DFT results

SrAgP [P63/mmc] was studied in DFT-r2SCAN (remark: another defect is cheaper), where its energy of the cheapest swap of two unlike atoms equals 3.80 eV.

CoGe2La(131) [#63] was studied in DFT-r2SCAN (remark: on (131), with the saddle 0.33 eV below the gas), where its barrier to splitting gaseous H2O in r2SCAN equals 0.00 eV.

Within HSE06 with spin-orbit coupling, Ag2S4SiZn [#7] is found to have an excess of the least direct gap over the band gap by HSE06 with spin-orbit coupling of 0.11 eV and a narrowing of HSE06's band gap by spin-orbit coupling of 0.01 eV.

The (10-10) surface of ScHf [P-6m2] was studied in DFT-PBEsol, where its surface energy equals 1.64 J/m².

Within DFT-r2SCAN, Ca23CuHf4O32(110) [#8] (remark: may be polar) is found to have a surface energy of 0.80 J/m².

Within DFT-HSE06, Ag2MgGeSe4 [I-4] is found to have a calculated band gap of 1.58 eV.

The (100) surface of PtPS [Pbcn] was studied in HSE06, as a correction to r²SCAN+rVV10, where its ionisation energy by HSE06 equals 6.10 eV and its electron affinity by HSE06 equals 3.71 eV.

Within DFT-r2SCAN, Cd5O6Zn [#12] is found to have a volume of 12.5 Å³ per atom.

Within DFT-r2SCAN, CaPd4Sb2 [#136] is found to have a density of 8.61 g/cm³, an energy above competing phases of 27 meV/atom, a cohesive energy of 4.03 eV/atom and a states at Fermi level of 0.50 per eV per atom.

FeAsS (iron arsenide sulfide) [#14] was studied in r²SCAN+rVV10, where its bulk modulus equals 157 GPa. Experimentally, FeAsS (P21/c) has a bulk modulus of 123 GPa (powder, synchrotron X-ray diffraction in a diamond anvil cell to 28.2 GPa).

Within DFT-r2SCAN, Ca3Li4N6Si2(111) [#12] is found to have a surface energy of 1.16 J/m².

Within band alignment in G0W0 (on r²SCAN's bands), the (100) surface of ZnSbO2Cl [P21/m] is found to have an ionisation energy by G0W0 of 8.46 eV and an electron affinity by G0W0 at the most stable face of 3.85 eV.

Within r²SCAN+rVV10, ordered AgIn0.5Ga0.5S2 [#82] is found to have a shear modulus of 16 GPa and a Young's modulus of 43 GPa.

Within DFT-r2SCAN, Fe5Pt(021) [#65] is found to have a work function of 3.94 eV.

Within r²SCAN+rVV10, AsSbSr3 [#14] is found to have a formation energy of -1.27 eV per atom.

Within DFT-r2SCAN, LaCu2Sb2 [P4/nmm] is found to have a magnetic moment of 0.00 μB per atom.